Calculated properties

formula, symmetry, case, method, remark, result, experiment
Ti4Ta4SiGe3, Amm2, -1.2% biaxial strain in the (100) plane, DFT-PBEsol, -, longest distance from Ge to its first shell of neighbours 2.744 Å; strain normal to the (100) plane 0.533 %, -
Mg2Mn2S3Se, R3m, -, DFT-PBEsol, not the ground state, hole mass (harmonic mean over directions) 0.410 m_e, -
Pb5Mg2S5Se2, R3m, -, DFT-PBEsol, -, volume 24.2 Å³/atom, -
CdZnSe2, P-4m2, ε_biax = +1% in the (001) plane, SevenNet-l3i5 (machine-learned potential), -, "energy relative to the unstrained cell 0.799 meV/atom; mean in-plane stress, positive in tension 0.478 GPa", -
LiAgZnIn, F-43m, at the lattice parameters of PdAgZnIn, DFT-PBEsol, -, density of states within about 0.2 eV of the Fermi level 0.244 states/eV per atom; mean Fermi velocity 12.56 10⁵ m/s, -
ScNb4Cu, P4/mmm, at the lattice parameters of ScZr4Cu, DFT-HSE06, -, density of states within about 0.2 eV of the Fermi level 1.137 states/eV per atom, -
Cd3PbSTe3, P3m1, at the lattice parameters of Cd3HgSTe3, HISS+SOC, -, calculated smallest direct gap 1.541 eV, -
CdBeSe2, Cm, -, PET-OMAD-S (machine-learned potential), -, shear modulus (Hill average) 26.74 GPa; Young's modulus (Hill average) 69.95 GPa; Poisson's ratio (Hill average) 0.308; longitudinal speed of sound in a polycrystal 4.258 km/s; transverse speed of sound in a polycrystal 2.243 km/s; elastic Debye temperature 267.2 K, -
NiAu2Sn2, P-6m2, -, r²SCAN-L, -, density of states within about 0.2 eV of the Fermi level 0.390 states/eV per atom, -
CdAl4P4S, R3m, -, MACE-MPA-0 (machine-learned potential), -, bulk modulus 85 GPa, -
ZrTaGa4Al6, I-42m, -, DFT-r2SCAN, doubtful, energy of mixing from TaGa2Al3 and ZrGa2Al3 in the P-4m2 structure 7.677 meV/atom, -
Mg3ZnO4, Imm2, -, BEEF-vdW, -, volume 11.6 Å³/atom, -
HgGaAlTeS2Se, P1, -, r²SCAN+D3(BJ), -, hole mass (harmonic mean over directions) 0.402 m_e, -
CaAsN, P21/m, -, DFT-PBEsol, -, calculated band gap 0.00 eV, -
Cu2MgSiS3Te, Cm, -, DFT-HSE06, -, volume 20.9 Å³/atom, -
MgCd2Zn2Te5, Imm2, -, DFT-PBEsol, doubtful, mean electronic relative permittivity 8.200; mean lattice thermal conductivity at 300 K 4.446 W/(m K); mean lattice thermal conductivity at 300 K with a single isotope of each element 4.535 W/(m K); long-wavelength refractive index (mean over directions) 2.864, -
SrZn2F6, C2/m, +1.2% biaxial strain in the (001) plane, vdW-DF-cx, -, volume 14.9 Å³/atom, -
In3GaAlN5, R3m, -, r²SCAN+rVV10, -, calculated smallest direct gap 0.537 eV, -
PtSeSO8, Cm, ε_biax = -0.8% in the (010) plane, PET-OMat-S+D3(BJ) (machine-learned potential), -, volume 14.0 Å³/atom, -
Cs4AgAuPAs, Cm, -, r²SCAN+D4, -, hole mass (harmonic mean over directions) 1.071 m_e, -
Ba2BiNbO6, C2/m, -, DFT-HSE06, -, calculated smallest direct gap 3.166 eV, "Ba2BiNbO6 (double perovskite, R-3): smallest direct gap 3.24 eV (film, UV-vis transmission and reflection)"
SrMgSSe, R3m, -, LDA (VWN), doubtful: the result may owe much to the strain of another method's geometry, calculated smallest direct gap 2.416 eV, -
La2Rh2Ag, P2/m, -1.2% biaxial strain in the (001) plane, DFT-r2SCAN, -, longest distance from La to its first shell of neighbours 2.827 Å; strain normal to the (001) plane 0.932 %, -
PbSiGe6, I-4, ε_biax = +3% in the (001) plane, PET-OMAD-S (machine-learned potential), -, volume 25.0 Å³/atom, -